Simulation summary

crystal & space group & case & theory & remark & result & experiment \\
\hline
ordered SnS₁.₅Se₀.₅ & - & neutral point defect V(Se) in a sheet, 36-atom simulation cell & r2SCAN+D3(BJ)-ATM & - & electron affinity χ 5.1 eV & - \\
CuPt-ordered InAlP2 & R3m & (11-20) surface, 4.0 Å film & AM05 & - & VBM depth below vacuum 5.5 eV & - \\
Sn2TeS2Se & Cm & - & RPBE+D3+SOC & doubtful: it includes the strain energy of another functional's geometry & E_mix (ref. Sn₂S₃Se and Sn₂Te₃Se, both Cm) 26.50 meV per atom & - \\
InSbSe3 & C2/m & sheet, 1 layer & DFT-HSE06 & - & calculated band gap 0.0 eV & bulk InSbSe3 (Pnma): band gap 0.92 eV (optical measurement) \\
monoclinic In₃Cu₅O₄ & P2, No. 3 & (100)-oriented surface, 4.5 Å thick film & DFT-r2SCAN & - & electron affinity χ 3.9 eV & - \\
rhombohedral In₂GaAl₂As₅ & R3m, No. 160 & - & PET-OMAD-S+D3(BJ) (machine-learned potential) & - & compression modulus 65 GPa & - \\
orthorhombic In₃PAsSb & Imm2, No. 44 & (100)-oriented surface, 6.5 Å thick film & DFT-r2SCAN & - & VBM depth below vacuum 4.9 eV & - \\
MgSiO₃ & - & film with its surfaces parallel to the (001) planes, ~7 Å thick, outermost O replaced by S & WC & - & electron affinity χ 4.3 eV & - \\
ZrSnSe₂S₂ & - & isolated sheet & DFT (LDA) & - & formation energy per atom -0.8 eV/atom & - \\
orthorhombic W₂Mo₂Ge₃Si₅ & Amm2, No. 38 & point defect Sn(W) (next to 3 Ge and 7 Si), with 16.7% tin & DFT-PBEsol & - & electronic density of states near the Fermi level (within about 0.4 eV) 0.289 states/eV per atom & - \\
In3As2Sb & P3m1 & (11-20) surface, 6.6 Å film & DFT-PBEsol & - & calculated band gap 0.3 eV & - \\
NiAs-type PtSn & - & (101̄0)-oriented surface, 14.3 Å thick film & DFT-r2SCAN & - & surface energy per unit area 1.0 J/m² & - \\
trigonal Al₆CoNi₂ & P3̄1m, No. 162 & - & AM05 & doubtful: it includes the strain energy of another functional's geometry & E_mix (ref. Al₂Ni and Al₂Co, both P3̄m1) 8.878 meV per atom & - \\
trigonal Cd₂MgS₃ & P3m1, No. 156 & - & DFT-PBEsol & - & unit-cell parameter a 4.086 Å; lattice parameter c 9.974 Å & - \\
monoclinic ordered Ga₀.₅Al₀.₅P & Cm, No. 8 & - & AM05 & doubtful: it includes the strain energy of another functional's geometry & formation energy per atom -0.5 eV/atom & - \\
monoclinic Li₆F₅Cl & P2/m, No. 10 & point defect S(F) (site 2 of 3), on 1 of 10 sublattice sites & revPBE & doubtful: it includes the strain energy of another functional's geometry & substitutional energy 5.4 eV & - \\